At the DFT-PBEsol level, TiSi2-type TiGe2 shows a lattice parameter a of 5.002 Å, a unit-cell parameter b of 8.525 Å, a unit-cell edge length c of 8.727 Å, a ρ_calc of 6.894 g/cm³ and a mean nearest-neighbour (NN) spacing of 2.607 Å. Measurements on it find a = 8.618, b = 5.037, c = 8.796 Å (powder XRD, on the paper's own axes) and a density of 6.69 g/cm³ (TiSi2 type, X-ray).

At the DFT (LDA) level, NiGe (C2/m, No. 12) shows a density of states N(E) averaged over approximately EF ± 0.2 eV of 0.401 states/eV per atom.

At the DFT-HSE06 level, PdZrBa2O6 (Fm-3m, No. 225) shows an average volume per atom of 14 Å3/atom.

At the DFT (LDA) level, SnTiHfS6 (P3m1, No. 156) (remark: doubtful: it includes the strain energy of another functional's geometry) shows a ΔHf of -1.2 eV/atom.

According to PBEsol+DMFT, SnRuLaSi (P2_1/m, No. 11) (lattice parameters set to LaRuGeSi values) has a largest local d moment surviving at long times in the paramagnet of 0.049 μ_B, a largest instantaneous d-shell magnetic moment of 1.424 μ_B and a quasiparticle mass renormalization of 1.048.

According to DFT-r2SCAN, PtCo5MoTi (Pmm2, No. 25) has a ρ_calc of 11.11 g/cm³, a mean nearest-neighbour (NN) spacing of 2.501 Å, a lattice parameter a of 3.579 Å, a unit-cell parameter b of 3.637 Å, a unit-cell edge length c of 7.277 Å and an average of the 12 shortest interatomic distances from the Mo site of 2.548 Å.

At the DFT-HSE06 level, GeO2 (C2/m) shows a calculated direct gap Eg,dir of 5.600 eV. In the lab, GeO2 (rutile, P42/mnm) shows a band gap of 4.68 eV (10 K, optical absorption).

According to DFT (LDA), Ba2PbMoO6 (C2/m) (remark: doubtful) has a hole effective mass mh* harmonically averaged over directions of 0.376 m_0.

According to rSCAN, MnCs2F4 (I4/mmm, No. 139) has a net spin moment of 0.7 μ_B/atom.

According to DFT-PBEsol, SnCoFeCuGe (Pmma, No. 51) (up-up-down-down spin configuration) has a net spin moment of 0.0 μ_B/atom.

According to DFT-PBEsol, Sn2Sc6As (P-62m, No. 189) (remark: without LO-TO splitting) has a highest optical phonon frequency at Γ of 257 1/cm.

At the DFT-PBEsol level, TaHf3P4 (P3m1, No. 156) (lattice parameters set to Hf3ZrP4 values) shows a density of states N(E) averaged over approximately EF ± 0.2 eV of 0.356 states/eV per atom.

According to r2SCAN+D3(BJ), C14H18Ag2Cl4N2 (C2/m, No. 12) ((001) biaxial strain, ε = +3%) (remark: doubtful) has a hole effective mass mh* harmonically averaged over directions of 3.369 m_0.

At the mBEEF level, CrSO4 (C2/c, No. 15) shows a largest atomic spin magnetic moment of 3.774 μ_B.

According to PET-OMAD-S (machine-learned potential), Pd5Ti2Zr (P4mm, No. 99) has an average volume per atom of 16 Å3/atom.

At the DD-PBE0 level, PbSrTeO6 (P312, No. 149) shows a calculated band-gap energy of 4.1 eV.